Calculated properties

## Pd2AuCuSn4 (P-31m)
HSE06 results
calculated band gap: 0.00 eV

## FeRhPd (P4/nmm)
MACE-MPA-0 (machine-learned potential) results
lowest optical phonon at the zone centre (negative if imaginary): 75.43 cm⁻¹

## rhombohedral TiNb2Ru4Al (R-3m, no. 166)
PBEsol results
density of states within about 0.2 eV of the Fermi level: 0.398 states/eV per atom

## MgNiGa (I4mm), on the lattice of MgPdGa
PBEsol results
bulk modulus: 54 GPa

## ZnTiN2 (I-42d)
MS1 results
electron effective mass: 0.73 m_e

## GeH3Cl (Cmc21)
LDA results
calculated band gap: 4.38 eV

## orthorhombic Ru6Pt6CuNi3 (Fmm2, no. 42)
r²SCAN results
density: 15.42 g/cm³
mean distance to the nearest neighbour: 2.620 Å
lattice constant a: 8.690 Å
lattice constant b: 10.67 Å
lattice constant c: 9.368 Å
mean distance from the Pt site to its 12 nearest neighbours: 2.685 Å

## rhombohedral B7P3As2Sb2 (R3m, no. 160)
PET-MAD-S 1.6 (machine-learned potential) results
elastic constant C44: 104.3 GPa
Poisson's ratio (Hill average): 0.168
Vickers hardness (empirical estimate): 17.56 GPa
longitudinal speed of sound in a polycrystal: 7.838 km/s
transverse speed of sound in a polycrystal: 4.950 km/s
elastic Debye temperature: 672.1 K

## monoclinic Hf2TaTe6 (C2/m, no. 12)
HSE06+D3(BJ) results
volume: 27.3 Å³/atom

## monoclinic NaGaCl3Br (Cm, no. 8), 44% unlike-species pairs, Cm ordering
PBEsol results
volume: 29.6 Å³/atom

## Al3GaN4 (Pm-3m)
HSEsol results
calculated band gap: 3.23 eV
measured: Al0.75Ga0.25N (alloy, wurtzite, P63mc): band gap 5.25 eV (film, 300 K, deep-UV photoluminescence)

## monoclinic WTa2Al8 (C2/m, no. 12), -3% uniaxial deformation along [001]
r²SCAN results
density of states within about 0.4 eV of the Fermi level: 0.346 states/eV per atom
energy relative to the unstrained cell: 8.264 meV/atom
uniaxial stress, positive in tension: -5.804 GPa